rev-vdW-DF2 predicts that Li2HgCl3I (P1) has a mean atomic volume of 28 Å3/atom.

DFT-LDA gives mercury(II) oxide (P6_3mc) (remark: doubtful) a mean atomic volume of 16 Å3/atom. When HgO (Imm2) is measured, the volume is 16.13 Å³/atom (diffraction).

rev-vdW-DF2 gives Ag2Bi2O2SSe (P4mm) a calculated min. direct gap of 0.652 eV.

optB88-vdW predicts that LiHSe (Cc) (-0.8% uniaxial strain along [001]) has a mean atomic volume of 18 Å3/atom.

r2SCAN meta-GGA gives Ca6Se3O2 (C2/m) a lowest zone-center optical phonon frequency (negative if imaginary) of 69.02 cm-1.

QSGW predicts that ZnAl2SiO6 (R3) has a calculated min. direct gap of 8.795 eV.

optB86b-vdW predicts that Mg2CuAgAl2 (C2/m) has a mean atomic volume of 17 Å3/atom.

GGA-PBEsol predicts that ilmenite cadmium metastannate (R-3) (+0.75% uniaxial strain along [11-20]) has an E_strained − E_unstrained of 0.379 meV per atom and a uniaxial normal stress (compression negative) of 1.257 GPa.

optB88-vdW predicts that ScZrN2 (P4/mmm) (-1.5% uniaxial strain along [110]) has a mean atomic volume of 12 Å3/atom.

r2SCAN meta-GGA predicts that Mo2ZrCN2 (I4/mmm) has a crystallographic density D_x of 8.155 g cm⁻³, a mean distance to the closest neighbouring atom of 2.132 angstrom and an average distance between Mo and its 6 nearest neighbours of 2.213 angstrom.

r2SCAN meta-GGA predicts that HfVTa4Nb4 (P-1) has a longitudinal wave speed c_L in a polycrystal of 4.407 km s⁻¹, an aggregate shear-wave velocity V_S of 1.947 km s⁻¹ and a Θ_D (elastic) of 249.9 K.

GGA-PBEsol gives SrMgAg2Si2 (P-3m1) (remark: without LO-TO splitting) a highest Γ-point phonon frequency of 268 cm-1.

GGA-PBEsol gives CdB2ZrS3O3 (P1) a lowest zone-center optical phonon frequency (negative if imaginary) of 64.11 cm-1, a ⟨ε_∞⟩ of 5.238 and a directionally averaged long-wavelength refractive index of 2.289.

GGA-PBEsol gives ordered Sc0.75Ga0.25N (Cmmm) a lowest zone-center optical phonon frequency (negative if imaginary) of 99.51 cm-1.

r2SCAN meta-GGA predicts that ordered ZnSe0.8Te0.2 (I-4m2) (+2% biaxial strain in the (100) plane) has an E_strained − E_unstrained of 6.897 meV per atom and an average of the two in-plane principal stresses (tension taken as positive) of 2.276 GPa.

r2SCAN+D3(BJ) predicts that InGa5Te3Se3 (Cm) (-2% uniaxial strain along [010]) has an E_strained − E_unstrained of 2.625 meV per atom and a uniaxial normal stress (compression negative) of -1.503 GPa.

GGA-PBEsol predicts that ordered In0.75Al0.25As0.75P0.25 (R3m) has a lowest zone-center optical phonon frequency (negative if imaginary) of 36.57 cm-1, an average κ_L at 300 K of 15.31 W/m·K, a κ_lat ⊥ c at 300 K of 17.75 W/m·K and a directionally averaged lattice thermal conductivity at 300 K without isotope scattering of 15.34 W/m·K.

TPSS gives Ta2NbIr (Fm-3m) an enthalpy of formation of -0.4 eV per atom.

PET-MAD-S 1.6 (machine-learned potential) predicts that ordered Sn0.1Ge0.3Si0.6 (I-4m2) (-3% uniaxial strain along [110], other dimensions held) has an E_strained − E_unstrained of 7.502 meV per atom and a uniaxial normal stress (compression negative) of -3.677 GPa.

GGA-PBEsol gives TiAu2 (P4/nmm) a D(E) averaged from about 0.2 eV below to about 0.2 eV above E_F of 0.460 states/eV per atom, a Voigt–Reuss–Hill shear modulus of 50.04 GPa, a Young's modulus E in the Hill approximation of 136.2 GPa, a C11 of 181.6 GPa, a C12 of 155.9 GPa and a C13 of 144.1 GPa.

GGA-PBEsol gives Pd4Sn (Cmmm) a compression modulus of 157 GPa.

r2SCAN+D4 predicts that Cs4SeS5 (Cm) (on the lattice of Fr4SeS5) has a ⟨ε_∞⟩ of 3.488 and a directionally averaged long-wavelength refractive index of 1.868.

DFT-LDA gives LaY4Cu (P4/mmm) a D(E) averaged from about 0.2 eV below to about 0.2 eV above E_F of 1.532 states/eV per atom.

mBEEF predicts that Ca3CoC4 (C2/m) (+1% biaxial strain in the (100) plane) has a D(E) averaged from about 0.2 eV below to about 0.2 eV above E_F of 0.305 states/eV per atom, an E_strained − E_unstrained of 0.889 meV per atom and an average of the two in-plane principal stresses (tension taken as positive) of 0.829 GPa.

DFT-LDA predicts that Ba2SeH2 (P-3m1) has a lowest zone-center optical phonon frequency (negative if imaginary) of 74.08 cm-1.

B3PW91 predicts that CsAlTe2 (C2) (on the lattice of CsGaTe2) has a calculated E_gap of 3.4 eV.

PET-OMat-S (machine-learned potential) gives B2 cobalt monosilicide (+1% uniaxial strain along [001], other dimensions held) an E_strained − E_unstrained of 0.713 meV per atom and a uniaxial normal stress (compression negative) of 2.069 GPa.

HSE06 hybrid DFT gives YScS2 (Cm) a mean atomic volume of 19 Å3/atom.

BLYP gives Ag2Cu2TiS4 (I-42m) a calculated E_gap of 1.5 eV.

r2SCAN+D4 predicts that MgCdZn2Te4 (P-42m) has an average electron effective mass of 0.13 m0.

HSE06 hybrid DFT gives AlGa4N3O3 (Pmm2) an enthalpy of formation of -1.3 eV per atom.

MACE-MPA-0 (machine-learned potential) predicts that lithium scandate (I-42d) has a compression modulus of 68 GPa.